Simulation summary

According to MACE-MPA-0 (machine-learned potential), Ba2RuPbS6 [P4/mmm] has a volume per atom of 25.9 Å^3/atom.
According to MACE-MPA-0 (machine-learned potential), Ta4Ru3 [P6/mmm] has an elastic stiffness constant C44 of 28.78 GPa, a Poisson's ratio from the Hill-averaged bulk and shear moduli of 0.401, a v_L (polycrystal) of 4.504 km/s, a polycrystalline transverse sound velocity of 1.830 km/s and a θ_D from the mean sound velocity of 242.7 K.
According to MACE-MPA-0 (machine-learned potential), AlBiS [Cmc21] (-2% (001) biaxial strain) has a volume per atom of 27.2 Å^3/atom.
At the DFT-r2SCAN level, InGa6N7 [R3m] (-1% axial strain in the [1-100] direction) shows a mean strain normal to the load axis of 0.262 %.
At the MACE-MPA-0 (machine-learned potential) level, ordered Mg0.2Cd0.8O [I4/m] shows an elastic stiffness constant C44 of 52.62 GPa, a Poisson's ratio from the Hill-averaged bulk and shear moduli of 0.327, a v_L (polycrystal) of 5.153 km/s, a polycrystalline transverse sound velocity of 2.614 km/s and a θ_D from the mean sound velocity of 372.4 K.
According to DFT-PBEsol, Mg2Hg3S4Se [I-4m2] has an elastic stiffness constant C13 of 50.64 GPa, an elastic stiffness constant C33 of 65.51 GPa, an elastic stiffness constant C44 of 24.00 GPa, a Poisson's ratio from the Hill-averaged bulk and shear moduli of 0.370, a v_L (polycrystal) of 3.705 km/s and a polycrystalline transverse sound velocity of 1.680 km/s.
According to DFT-HSE06, NpRh2Ge2 [I4/mmm] (+4.5% axial strain in the [001] direction) has a DOS near E_F (about ±0.2 eV) of 0.348 states/eV per atom, a spin polarisation of the electronic states near the Fermi level of 2.76 % and a largest atomic spin magnetic moment of 3.811 μ_B.
At the DFT-PBEsol level, Hf2Fe2Ir4CoNi3Ga4 [Fmm2] shows a formation energy of -0.47 eV atom⁻¹.
According to DFT-PBEsol, Ti3NbRu3Co [P4mm] has a formation energy of -0.55 eV atom⁻¹.
At the DFT-r2SCAN level, PbPtN [P42/mmc] shows a bulk modulus B of 101 GPa.
According to LAK, cubic double perovskite Sr2AlNbO6 (+3% (001) biaxial strain) (remark: doubtful) has a directionally averaged hole effective mass (harmonic mean) of 1.235 m_e.
At the PBEsol+D3 level, Xe [Fm-3m] (at 8 GPa) shows a CBM effective mass of 0.39 m_e.
At the PET-OMat-S (machine-learned potential) level, Mn2Pt [P-3m1] (at 20 GPa) shows a volume per atom of 12.5 Å^3/atom.
At the DFT-r2SCAN level, Cd5SSeTe3 [R3m] shows a formation energy of -0.61 eV atom⁻¹.
According to r2SCAN+D3(BJ), WNb2S6 [P-6m2] (at 1.5 GPa) has a DOS near E_F (about ±0.2 eV) of 0.561 states/eV per atom.
At the optB88-vdW level, MgAu2Zn6 [C2/m] shows a DOS near E_F (about ±0.2 eV) of 0.277 states/eV per atom.
According to DFT-PBEsol, Mg2CdZnO4 [Pm] (+1.6% strain along [100], no Poisson relaxation) has a static dielectric constant κ of 8.2.
According to DFT-PBEsol, beta2-Na2UF6 has a bulk modulus B of 53 GPa.
At the BEEF-vdW level, SrCu2F6 [C2/m] (remark: doubtful: it includes the strain energy of another functional's geometry) shows a formation energy of -2.38 eV atom⁻¹.
At the DFT-HSE06 level, Ba5Sb2OSe [P4/mmm] shows a calculated smallest direct gap of 1.160 eV.
At the DFT-HSE06 level, PdZrMoSe6 [P3m1] (remark: doubtful: it includes the strain energy of another functional's geometry) shows a formation energy of -0.68 eV atom⁻¹.
At the DFT-PBEsol level, InAlPAs [Pmm2] (at 6 GPa) (remark: without LO-TO splitting) shows a highest optical phonon frequency at Γ of 450 1/cm.
According to DFT-PBEsol, RbLi2LaCl6 [R-3] has a formation energy of -2.11 eV atom⁻¹.
At the N12 level, CdZn3S3Te [R3m] shows a lowest optical-branch frequency at the BZ center (negative for an imaginary mode) of 69.61 1/cm.
At the PET-OMat-S (machine-learned potential) level, AuIn2 [Pnma] (-0.8% (100) biaxial strain) shows a volume per atom of 23.5 Å^3/atom. In experiments on unstrained AuIn2 (Fm-3m), the volume is 22.91 Å³/atom (diffraction).
At the PET-MAD-S 1.6 (machine-learned potential) level, AlGa4NAs4 [R3m] shows an elastic stiffness constant C44 of 37.97 GPa, a Poisson's ratio from the Hill-averaged bulk and shear moduli of 0.361 and a hardness (Vickers, empirical estimate) of 3.584 GPa.
At the PET-OMAD-S (machine-learned potential) level, Mg6Pd8BiAs [P2/m] shows a lowest optical-branch frequency at the BZ center (negative for an imaginary mode) of 47.60 1/cm.
According to rev-vdW-DF2, Bi2OS2 [P4/nmm] (-1.5% (001) biaxial strain) has a directionally averaged hole effective mass (harmonic mean) of 0.195 m_e, an energy relative to the unstrained structure of 5.848 meV atom⁻¹ and a mean in-plane stress σ_∥ (positive = tensile) of -2.752 GPa.
At the DFT-r2SCAN level, Zr2YSe4 [P2/m] shows a formation energy of -1.70 eV atom⁻¹.
According to MACE-MPA-0 (machine-learned potential), WCd12 [Im-3] has a bulk modulus B of 54 GPa.
At the AK13 level, ScGaInBN4 [Pm] shows an average high-frequency dielectric constant of 6.320 and a zero-frequency electronic refractive index (directional average) of 2.514.
At the vdW-DF-cx level, ZrNi2Si [P63/mmc] (remark: doubtful: the differences between the cells may be largely numerical noise or rounding) shows a DOS near E_F (about ±0.2 eV) of 0.707 states/eV per atom.